Calculated properties

According to MACE-MPA-0 (machine-learned potential), ordered Sn0.5Si0.5O2 (space group P2, no. 3) has a bulk modulus of 35 GPa. At the PBE level, CuAu-I Al0.5In0.5As ((001) plane strained biaxially by +2.4%, remaining dimensions unchanged) shows a theoretical bandgap energy of 0.46 eV. At the rigid-ion Morse (force field) level, Ba1 O6 Sr1 Zr2 (space group Amm2, no. 38) ((001) plane strained biaxially by -1.5%, remaining dimensions unchanged) (remark: doubtful) shows a ΔE vs. the undeformed cell of 9.142 meV/atom and an average in-plane stress (σ_xx + σ_yy)/2 (tensile > 0) of -6.987 GPa. At the r2SCAN level, Al1 Co1 Mn1 Ta1 (space group F-43m, no. 216) (uniaxial strain ε = +0.75% along [110]) (remark: doubtful: it includes the strain energy of another functional's geometry) shows a ΔE vs. the undeformed cell of 2.407 meV/atom. In experiments on SiO2 (P3221), the volume is 12.56 Å³/atom (298 K, diffraction). According to r2SCAN, alpha-quartz silica (space group P3221, no. 154) has an average volume per atom of 12.6 Å³ per atom. Measurements on FeSe2 (Pnnm) find a = 4.789, b = 5.777, c = 3.579 Å (148 K, diffraction, on the paper's own axes). Measurements on unstrained FeSe2 (ferroselite, Pnnm) find a density of 7.07 g/cm³ (calculated from unit cell, X-ray density). According to PBE, marcasite-type iron diselenide (uniaxial strain ε = +1.2% along [010]) (remark: doubtful) has a unit-cell parameter a of 4.794 angstrom, a cell parameter along the b axis of 5.845 angstrom, a unit-cell parameter c of 3.593 angstrom, a mass density of 7.053 g cm⁻³, an average nearest-neighbour interatomic distance of 2.379 angstrom and a minimum first-shell distance around Fe of 2.379 angstrom. According to rSCAN, cubic SrHfO3 (space group Pm-3m) (at 4 GPa) has a lowest zone-centre optic mode frequency (negative when imaginary) of 54.66 cm^-1. According to PBEsol, Mg1 O4 Sn3 (space group Pm, no. 6) has a direction-averaged hole mass m_h (harmonic mean) of 0.908 m0.